PbHfSr2O6 (Fm-3m, no. 225) by HSE06 → calculated band gap 4.28 eV
In6AsSb5 (P3m1, no. 156), under biaxial strain of +3% in the (0001) plane, other dimensions fixed by r2SCAN → energy relative to the unstrained cell 19.23 meV/atom, mean in-plane stress, positive in tension 2.839 GPa
CeYIr6B4 (P6/mmm), on the lattice of CeYCo6B4 by r2SCAN → density of states within about 0.4 eV of the Fermi level 0.366 states/eV per atom
PbF2 (Fm-3m) by PBEsol → volume 16.7 Å³/atom; vs lab value: volume = 17.38 Å³/atom (diffraction)
CdCaLi4Si2 (R-3m, no. 166) by revPBE → calculated band gap 0.00 eV
InYF6 (P4/mmm, no. 123), (110) biaxial strain, ε = +1.5% by LDA → mean electron mass 0.56 m_e
TaZrCN (R3m, no. 160) by LDA → volume 11.3 Å³/atom
rocksalt RbBr (Fm-3m, no. 225) by GW (G₀W₀@LDA) → calculated band gap 6.69 eV; vs lab value: band gap = 7.2 eV
NbVS4 (P-6m2, no. 187) by rVV10 → volume 19.1 Å³/atom
Ag3ClBr2 (P-3m1, no. 164) by PBE → shear modulus (Hill average) 7.81 GPa, Young's modulus (Hill average) 21.99 GPa, elastic constant C11 50.08 GPa, elastic constant C12 34.65 GPa, elastic constant C13 34.74 GPa
Bi8Se3S (P3m1, no. 156), [0001] axis strained uniaxially by +2.4% by PBE → calculated band gap 0.00 eV
zincblende HfC (F-43m, no. 216), under an applied pressure of 12 GPa by HSE06@PBE → calculated band gap 0.67 eV
Al6As2PSb3 (Cm) by HSE06@PBE → calculated band gap 1.09 eV
FePS3 (C2/m) by rev-vdW-DF2 (remark: not the ground state) → mean distance from the Fe site to its 6 nearest neighbours 2.488 Å
Sn3GeSi2N8 (Pm, no. 6), (100) biaxial strain, ε = +1.5% by r2SCAN → lattice constant a 8.104 Å, lattice constant b 3.222 Å, lattice constant c 8.468 Å, density 5.156 g/cm³, mean distance to the nearest neighbour 1.847 Å, shortest distance from Ge to its first shell of neighbours 1.833 Å
YInO3 (R-3), at 4.5 GPa by PBEsol → lattice constant a 5.600 Å, lattice constant c 14.54 Å, density 6.353 g/cm³, mean distance to the nearest neighbour 2.141 Å, mean distance from the In site to its 6 nearest neighbours 2.188 Å
SrAs2O6 (P-31m, no. 162) by PBEsol → density 4.886 g/cm³, mean distance to the nearest neighbour 1.929 Å, lattice constant a 4.906 Å, lattice constant c 5.436 Å, mean distance from the As site to its 6 nearest neighbours 1.857 Å; vs lab value: a = 4.85, c = 5.41 Å (PbSb2O6 type)
SiO2 (Ima2, no. 46) by revPBE+D3 (remark: doubtful: it relaxed to a cell whose proportions differ from the given one's by over 8%) → mean electron mass 1.19 m_e; vs lab value: SiO2 (amorphous): electron mass = 0.5 m_e (film, tunnelling effective mass, thermally grown thin oxide, Fowler-Nordheim tunnelling)
WPtSe2Te2 (P3m1) by PBE+D3(BJ) → energy of formation -0.09 eV/atom
TiW2HfO8 (Pm, no. 6), [010] axis strained uniaxially by -2% by PET-OMat-S (machine-learned potential) (remark: doubtful: it relaxed to a cell whose proportions differ from the given one's by over 8%) → energy relative to the unstrained cell 4.044 meV/atom, uniaxial stress, positive in tension -5.290 GPa
GaIn2Sc2N5 (R3m, no. 160) by PET-OMat-S+D3(BJ) (machine-learned potential) → energy of formation -0.80 eV/atom
anti-CdCl2-type Cs2O, (0001) biaxial strain, ε = -2.25% by revPBE+D3(BJ) → volume 33.1 Å³/atom; vs lab value: unstrained Cs2O (R-3m): volume = 33.10 Å³/atom (diffraction)
cinnabar-type CdTe, lattice fixed to that of HgTe by PBE+D3 (remark: without LO-TO splitting) → top optical phonon 170 cm-1; vs lab value: unstrained CdTe (F-43m): highest zone-centre phonon = 141 cm⁻¹ (Raman scattering)
AlInSc2O6 (R3, no. 146), (0001) biaxial strain, ε = -2% by LDA → hole mass (harmonic mean over directions) 1.437 m_e